C8H8BrN3O2S (P-1): calculated and measured properties

Volume
- calculated, r2SCAN+rVV10: 10.99 Å³/atom
- lab: 11.59 Å³/atom (292 K, diffraction)